DFT results

SrTe3O8 [P42/m] was studied in DFT (r2SCAN), where its density equals 6.21 g/cm³, its energy above competing phases equals -26 meV/atom and its cohesive energy equals 4.15 eV/atom.
Within r2SCAN+U, GeV<sub>3</sub>O<sub>9</sub> [P4/ncc, tetragonal] (remark: without LO-TO splitting) is found to have a highest zone-center phonon of 1069 cm⁻¹.
delta′-Ti2N [I41/amd] was studied in DFT (r2SCAN), where its product of λ and the phonons' mean square energy in r2SCAN, with any correction for spin-orbit coupling equals 457 meV² and its logarithmic mean energy of the phonons that couple equals 26.5 meV.
ScPdZn (001) [Cmcm, orthorhombic] was studied in DFT (r2SCAN), where its surface energy equals 1.48 J/m².
Within r2SCAN's bands fitted to HSE06's (with spin-orbit coupling), Ba3Co(CN)3 [P63/m] is found to have a band gap of the bands used, in HSE06 with spin-orbit coupling of 1.18 eV.
Within Boltzmann equation in the hybrid HSE06, Sc<sub>4</sub>In<sub>2</sub>O<sub>9</sub> [P-3c1, trigonal] is found to have a share of the lattice thermal conductivity that is tunnelling between modes at 300 K by the Boltzmann equation in HSE06 of 6.00 %, a ratio of the best direction's lattice thermal conductivity to the worst's at 300 K by the Boltzmann equation in HSE06 of 1.07, a lattice thermal conductivity in its worst direction at 300 K by the Boltzmann equation in HSE06 of 9.04 W/(m K), a mean width of the phonons, as a share of their frequency, at 300 K by the Boltzmann equation in HSE06 of 1.70 % and a mean lattice thermal conductivity in HSE06 at 300 K of 9.3 W/(m K).
Cu<sub>2</sub>GeTe<sub>3</sub> [Imm2, orthorhombic] was studied in DFT (r2SCAN), where its root-mean-square Fermi velocity equals 3.67 10⁵ m/s, its plasma frequency along a equals 1.80 eV, its plasma frequency along b equals 1.14 eV and its plasma frequency along c equals 1.36 eV.
Within DFT (r2SCAN), CN (130) [Pnnm, orthorhombic] is found to have a surface energy of 0.93 J/m².
Within Boltzmann equation in the hybrid HSE06, HgTe [F-43m] (temperature: 300) is found to have a mean width of the phonons, as a share of their frequency, at 300 K by the Boltzmann equation in HSE06 of 4.89 % and a share of the lattice thermal conductivity that is tunnelling between modes at 300 K by the Boltzmann equation in HSE06 of 3.01 %.
The (11-22) surface of Ca5CuPb3 [P63/mcm] was studied in DFT (r2SCAN), where its work function equals 3.09 eV.
Within DFT (r2SCAN), InNb<sub>2</sub>S<sub>4</sub> [Imm2, orthorhombic] is found to have a volume of 22.2 Å³ per atom.
Cd<sub>2</sub>Sn<sub>2</sub>As<sub>3</sub>P [C2, monoclinic] was studied in HSEsol, where its calculated least direct gap equals 0.50 eV, its density equals 5.57 g/cm³ and its energy above competing phases equals 2 meV/atom.
KNaGdNbO<sub>5</sub> [P4/nmm, tetragonal] was studied in DFT (r2SCAN) (remark: the magnetic order is undecided), where its largest atomic moment equals 6.90 μB, its magnetisation equals 0.62 T and its lead of parallel spins over the best other order equals 0.0 meV per magnetic atom.
Within hybrid DFT (HSE06), CdGaSbTe [R3m] (temperature: 300) is found to have a lattice thermal conductivity in its best direction at 300 K by the Boltzmann equation in HSE06 of 8.64 W/(m K), a mean lattice thermal conductivity with one isotope of each element at 300 K by the Boltzmann equation in HSE06 of 8.18 W/(m K), a share of the heat-carrying phonons' scattering that is by four-phonon collisions at 300 K by the Boltzmann equation in HSE06 of 17.7 %, a free path beyond which half of the heat is carried at 300 K by the Boltzmann equation in HSE06 of 65.2 nm, a lattice thermal conductivity along a at 300 K by the Boltzmann equation in HSE06 of 8.64 W/(m K) and a lattice thermal conductivity along b at 300 K by the Boltzmann equation in HSE06 of 8.64 W/(m K).
Within DFT (r2SCAN), CaNiIn<sub>4</sub> (010) [Cmcm, orthorhombic] (nonmagnetic calculation) is found to have a surface energy of 0.82 J/m².
ScRe<sub>2</sub> [Fd-3m, cubic] was studied in DFT (r2SCAN), where its density equals 13.45 g/cm³, its energy above competing phases equals 33 meV/atom, its cohesive energy equals 6.72 eV/atom and its states at Fermi level equals 0.62 per eV per atom.
SrIr<sub>2</sub>GaSi (103) [P4/nmm, tetragonal] was studied in DFT (r2SCAN), where its work function equals 3.78 eV.
Within hybrid DFT (HSE06), BiTa3O9 [P21/m] is found to have a calculated band gap of 4.28 eV.
Within strained cells' levels (r2SCAN, without spin-orbit coupling), AgInTeSe [I2<sub>1</sub>2<sub>1</sub>2<sub>1</sub>, orthorhombic] is found to have a holes' deformation potential of 2.7 eV.
Within Boltzmann equation in r2SCAN, CaMg2Bi2 [P-3m1] is found to have a share of the lattice thermal conductivity that is tunnelling between modes at 300 K by the Boltzmann equation in r2SCAN of 1.10 %, a ratio of the best direction's lattice thermal conductivity to the worst's at 300 K by the Boltzmann equation in r2SCAN of 1.05, a lattice thermal conductivity in its worst direction at 300 K by the Boltzmann equation in r2SCAN of 4.67 W/(m K), a mean width of the phonons, as a share of their frequency, in r2SCAN at 300 K of 1.5 % and a mean lattice thermal conductivity at 300 K by the Boltzmann equation in r2SCAN of 4.75 W/(m K). As measured, CaMg2Bi2 (P-3m1) has a thermal conductivity of 2.91 W/(m K) (polycrystal, 295 K, less the electrons' part, measured total less Wiedemann-Franz electronic part).
Within hybrid DFT (HSE06), Ca2SnO4 [Pbam] is found to have a calculated band gap of 4.50 eV. Experimentally, it has a band gap of 5.05 eV.
Within Boltzmann equation in r2SCAN+rVV10, Cu<sub>4</sub>TiTe<sub>4</sub> [I-42m, tetragonal] is found to have a share of the lattice thermal conductivity that is tunnelling between modes at 300 K by the Boltzmann equation in r2SCAN of 1.82 %, a ratio of the best direction's lattice thermal conductivity to the worst's at 300 K by the Boltzmann equation in r2SCAN of 1.22, a lattice thermal conductivity in its worst direction at 300 K by the Boltzmann equation in r2SCAN of 4.07 W/(m K), a mean width of the phonons, as a share of their frequency, in r2SCAN with dispersion forces at 300 K of 1.8 % and a mean lattice thermal conductivity at 300 K by the Boltzmann equation in r2SCAN of 4.65 W/(m K).
ordered CdTe<sub>0.2</sub>S<sub>0.8</sub> [I-4m2, tetragonal] was studied in HSE06+D3, where its volume equals 26.1 Å³ per atom.
Li<sub>2</sub>ZnF<sub>4</sub> [Imma, orthorhombic] (temperature: 300) was studied in hybrid DFT (HSE06), where its lattice thermal conductivity along c at 300 K by the Boltzmann equation in HSE06 equals 3.35 W/(m K) and its rise in the lattice thermal conductivity in HSE06 at 300 K with one isotope of each element equals 0.6 %.
Within r2SCAN+rVV10, GeAs2O5 [Pnma] is found to have a volume of 12.5 Å³ per atom.
K<sub>3</sub>AlF<sub>6</sub> (111) [Fm-3m, cubic] was studied in r2SCAN+rVV10, where its surface energy equals 0.46 J/m².
Within hybrid DFT (HSE06), AgZn<sub>2</sub>GaS<sub>4</sub> [I-42m, tetragonal] (temperature: 300) is found to have a lattice thermal conductivity along c at 300 K by the Boltzmann equation in HSE06 of 5.31 W/(m K).
Y<sub>3</sub>Sc<sub>2</sub>Ge<sub>3</sub> [P6<sub>3</sub>/mcm, hexagonal] was studied in DFT (r2SCAN), where its formation energy equals -0.92 eV per atom.
Within DFT (r2SCAN), the (012) surface of Mo3MnB4 [Pm] is found to have a surface energy of 2.67 J/m².
TaWMo [Fmm2, orthorhombic] was studied in DFT (r2SCAN), where its formation energy equals -0.08 eV per atom.
Cd<sub>5</sub>ZnO<sub>6</sub> [C2/m, monoclinic] was studied in hybrid DFT (HSE06), where its calculated band gap equals 1.02 eV. When Cd5ZnO6 (alloy, Fm-3m) is measured, the band gap is 1.09 eV (film, ARPES).
CdAl<sub>4</sub>As<sub>4</sub>Se [R3m, rhombohedral] was studied in hybrid DFT (HSE06), where its calculated band gap equals 2.24 eV.